Simulation summary

GeHf5N8 (I-4) | LDA (remark: without LO-TO splitting) | ω_max(Γ) 794 1/cm
LuSi2NbO8 (I-4m2) | MACE-MPA-0+D3(BJ) (machine-learned potential) (remark: without LO-TO splitting) | ω_max(Γ) 1020 1/cm
ordered PbGe0.25Sn0.75 (Cm) | PBEsol (remark: without LO-TO splitting) | ω_max(Γ) 174 1/cm
L12 ZrIr3, +1% biaxial strain in the (001) plane, other dimensions held | PBE (remark: doubtful: differences from other cells or methods may come from unequal k-meshes, smearings or other settings; without LO-TO splitting) | ω_max(Γ) 191 1/cm
CsGeBrI2 (Cm) | MACE-MPA-0 (machine-learned potential) (remark: without LO-TO splitting) | ω_max(Γ) 177 1/cm
ordered Cd0.5Zn0.5Te (P-4m2), -0.5% uniaxial strain along [100] | PBEsol (remark: without LO-TO splitting) | ω_max(Γ) 174 1/cm
ordered Sn0.25Si0.75 (P-4m2), +3% biaxial strain in the (001) plane, other dimensions held | PBE (remark: without LO-TO splitting) | ω_max(Γ) 413 1/cm
ordered Si0.5Ge0.5 (P-6m2) | PET-OMat-S (machine-learned potential) (remark: without LO-TO splitting) | ω_max(Γ) 474 1/cm [measured: Si0.5Ge0.5 (diamond-type random alloy, Fd-3m): highest zone-centre phonon = 490 cm⁻¹ (film, 300 K, Raman scattering)]